Formula  Space group  System  Method  Remark  Result  experiment
bertrandite (Be4Si2O7(OH)2)  -  -  r2SCAN0  -  bulk modulus B0 79 GPa  bulk modulus = 72 GPa (bertrandite, high-pressure X-ray diffraction)
disodium ditungstate  Cmce, No. 64  -  revPBE+D3  D3 may have made this false  volume 14.7 A^3/atom  volume = 14.36 Å³/atom (diffraction)
rock-salt barium monosulfide  -  -  r2SCAN-L  -  formation enthalpy -2.35 eV atom⁻¹  formation enthalpy = -460 kJ/mol (298 K, tabulated standard enthalpy)
perovskite potassium trifluorocuprate(II)  I4/mcm, No. 140  -  DFT-HSE06  -  volume 13.8 A^3/atom  volume = 13.49 Å³/atom (diffraction)
lithium triniobate  P21/c, No. 14  -  revPBE  -  electronic dielectric constant 5.35  -
wolframite-type magnesium wolframate  P2/c, No. 13  -  MS2  -  bulk modulus B0 150 GPa  bulk modulus = 160 GPa (wolframite, powder, high-pressure x-ray diffraction)
Rb(H2SeO3)(HSeO3)  P212121, No. 19  on the r2SCAN structure  HSE06 with spin-orbit coupling  -  calculated minimum direct band gap 5.70 eV  optical gap = 4.84 eV (single crystal, 293 K, optical absorption edge)
witherite (barium carbonate)  -  -  PBE0  -  lattice constant a 6.502 Å; unit-cell parameter b 5.314 Å; c 8.921 Å  a = 6.428, b = 5.313, c = 8.896 Å (diffraction, on the paper's own axes)
SbSBr  Pnma  -  PBE+D3  -  lattice constant a 8.203 Å; unit-cell parameter b 3.934 Å; c 9.711 Å  a = 8.2, b = 3.95, c = 9.7 Å (diffraction, on the paper's own axes)
orthorhombic elemental iodine  -  -  vdW-DF3-opt2  -  lattice constant a 7.259 Å; unit-cell parameter b 4.497 Å; c 9.665 Å  a = 7.159, b = 4.691, c = 9.801 Å (100 K, diffraction, on the paper's own axes)
Pd2MnSn  Fm-3m, No. 225  -  DFT-HSE06  -  lattice constant a 6.422 Å  a = 6.38 Å (L21, 298 K)
Ba2GdInTe5  Cmc21, No. 36  -  rVV10  in its own antiferromagnetic order  net magnetization 0.00 μ_B/atom  -
Mo5Ge3  P63/mcm, No. 193  -  HSEsol  -  lattice constant a 7.351 Å; c 5.049 Å  -
NaSmP2S6  P21/c, No. 14  -  optB86b-vdW  -  formation enthalpy -0.99 eV atom⁻¹  -
matlockite-type bismuth(III) oxybromide  -  -  DFT-r2SCAN  -  cohesive energy E_coh 3.39 eV atom⁻¹  -
gillespite (BaFeSi4O10)  -  -  PBE+U  -  volume 14.9 A^3/atom  volume = 14.19 Å³/atom (diffraction)
Ba2V2Te2O11  P21/m, No. 11  -  vdW-DF3-opt2  -  volume 16.0 A^3/atom  volume = 16.18 Å³/atom (293 K, diffraction)
ferruccite (NaBF4)  Cmcm  -  BEEF-vdW, with its ensemble's spread  -  formation enthalpy -3.04 eV atom⁻¹  formation enthalpy = -1844 kJ/mol (298.15 K, National Bureau of Standards critical evaluation of thermochemical measurements)
LiBaB9O15  R-3c  -  LAK  -  formation enthalpy -2.67 eV atom⁻¹  -
Dy4GaSbS9  Aea2, No. 41  -  revPBE  -  formation enthalpy -1.48 eV atom⁻¹  -
hexagonal dicerium trioxide  -  -  revPBE+D3  -  net magnetization 0.40 μ_B/atom  -
CsCl-type IrAl  -  -  OFR2  -  volume 13.3 A^3/atom  -
strontium aluminum niobate  Fm-3m, No. 225  -  DFT-PBEsol  of the electrons alone, at long wavelengths  refraction index 2.15; birefringence magnitude 0.000  -
BaFe2Se3  Pnma, No. 62  -  rev-vdW-DF2  -  spin moment per Fe atom 2.27 μ_B  ordered moment = 2.8 μB (orthorhombic Pnma, powder, for Fe, neutron scattering)